{"compound": "aluminum arsenide", "space_group": "P4₂/mnm, tetragonal", "method": "r2SCAN meta-GGA", "remark": "without LO-TO splitting", "highest Γ-point phonon frequency [cm^-1]": 379, "measured": "AlAs (zinc blende, F-43m): highest zone-centre phonon 363 cm⁻¹ (Raman)"}
{"compound": "CaLa₂Cu", "space_group": "R3̄m, rhombohedral", "method": "r2SCAN meta-GGA", "ΔE_f [eV atom⁻¹]": 0.07}
{"compound": "SrSnZnSb₂", "space_group": "Cmc2₁, orthorhombic", "method": "HSE06 hybrid DFT", "volume per atom [Å^3/atom]": 29.7}
{"compound": "La₃YSc₄Sb₄", "space_group": "I4mm, tetragonal", "system": "under +5.4% shear between [001] and [100]", "method": "MVS", "electronic DOS in a window of about ±0.4 eV centered on the Fermi energy [states/eV per atom]": 0.883}
{"compound": "In₂PbBi₂", "space_group": "C2/m, monoclinic", "method": "DFT-LDA", "remark": "doubtful", "electronic DOS in a window of about ±0.2 eV centered on the Fermi energy [states/eV per atom]": 0.376}
{"compound": "La₂NiCu", "space_group": "Amm2, orthorhombic", "method": "MACE-MPA-0 (machine-learned potential)", "ΔE_f [eV atom⁻¹]": -0.25}
{"compound": "NbNiCuAl", "space_group": "P6̄m2, hexagonal", "method": "vdW-DF3-opt1", "volume per atom [Å^3/atom]": 13.7}
{"compound": "Li₂NaAuO", "space_group": "P4/mmm, tetragonal", "method": "DFT (PBEsol)", "second-order elastic constant C13 [GPa]": 19.28, "second-order elastic constant C33 [GPa]": 82.43, "second-order elastic constant C44 [GPa]": 22.67, "ν_H": 0.262, "polycrystalline longitudinal elastic wave velocity v_l [km/s]": 3.756, "S-wave velocity of the polycrystalline material [km/s]": 2.134}
{"compound": "Ag₂CdSiS₄", "space_group": "Pmn2₁, orthorhombic", "method": "B1WC", "calculated E_g [eV]": 2.13, "measured": "band gap 2.56 eV (powder, diffuse reflectance)"}
{"compound": "SiCl₃", "space_group": "R3̄, rhombohedral", "method": "DFT-LDA", "ΔE_f [eV atom⁻¹]": -1.30}
{"compound": "In₃GaTeS₃", "space_group": "Pm, monoclinic", "method": "DFT (PBEsol)", "remark": "without LO-TO splitting", "highest Γ-point phonon frequency [cm^-1]": 324}
{"compound": "rutile tin dioxide", "space_group": "P4₂/mnm, tetragonal", "system": "biaxial ε_∥ = +1.5%, (100) plane", "method": "GW (G₀W₀@PBEsol)", "calculated E_g [eV]": 2.30, "measured": "SnO2 (P42/mnm): band gap 3.5 eV (n-type electrode)"}
{"compound": "CdIn₂SiN₄", "space_group": "I4̄2m, tetragonal", "system": "under 5 GPa", "method": "HSE06 hybrid DFT", "volume per atom [Å^3/atom]": 13.1}
{"compound": "Ga₂Al₃S₈", "space_group": "C2/m, monoclinic", "method": "HSE06 hybrid DFT", "ΔE_f [eV atom⁻¹]": -0.89}
{"compound": "HfInSeS", "space_group": "R3m, rhombohedral", "method": "r2SCAN meta-GGA", "electronic DOS in a window of about ±0.2 eV centered on the Fermi energy [states/eV per atom]": 0.425, "average electron speed at the Fermi level [10⁵ m/s]": 5.275}
{"compound": "MgGa₂GeN₄", "space_group": "I4̄2m, tetragonal", "system": "uniaxially strained by -1.5% along [001], zero transverse strain", "method": "LDA (VWN)", "calculated direct band gap [eV]": 2.261}
{"compound": "Ru₂Pt₃Ag", "space_group": "P4/mmm, tetragonal", "system": "keeping the Ru₂Ni₃Ag lattice", "method": "r2SCAN meta-GGA", "avg. NN distance r_NN [Å]": 2.576, "⟨d⟩ from the Pt site to its 12 NNs [Å]": 2.613}
{"compound": "KLiZnO2", "space_group": "P3m1", "method": "MACE-MPA-0 (machine-learned potential)", "VRH shear modulus G [GPa]": 39.13, "Young's modulus (Voigt–Reuss–Hill average) [GPa]": 98.09, "second-order elastic constant C11 [GPa]": 121.6, "second-order elastic constant C12 [GPa]": 40.82, "second-order elastic constant C13 [GPa]": 34.97, "second-order elastic constant C33 [GPa]": 131.8}
{"compound": "Sr₂Pt₂Al", "space_group": "Immm, orthorhombic", "system": "keeping the Sr₂Pt₂Sn lattice", "method": "SCAN", "electronic DOS in a window of about ±0.2 eV centered on the Fermi energy [states/eV per atom]": 0.423}
{"compound": "Ta₂WPtSe₈", "space_group": "P3m1, trigonal", "method": "r2SCAN+rVV10", "ΔE_f [eV atom⁻¹]": -0.58}
{"compound": "Mg₄NiRh", "space_group": "Cmmm, orthorhombic", "system": "biaxial ε_∥ = -1%, (010) plane", "method": "r2SCAN meta-GGA", "remark": "without LO-TO splitting", "highest Γ-point phonon frequency [cm^-1]": 321}
{"compound": "KTlPb₂Cl₆", "space_group": "R3, rhombohedral", "method": "r2SCANh", "calculated E_g [eV]": 4.07}
{"compound": "Sr₂CdI₆", "space_group": "P3̄1m, trigonal", "system": "under 3 GPa", "method": "r2SCAN+D3(BJ)", "remark": "without LO-TO splitting", "highest Γ-point phonon frequency [cm^-1]": 162}
{"compound": "CaGeTeSe", "space_group": "P2/m, monoclinic", "method": "PET-MAD-S 1.6 (machine-learned potential)", "remark": "doubtful: the cell and its end members may not have kept one structure", "E_mix (ref. CaGeTe₂ and CaGeSe₂, both R3̄m) [meV atom⁻¹]": 39.68}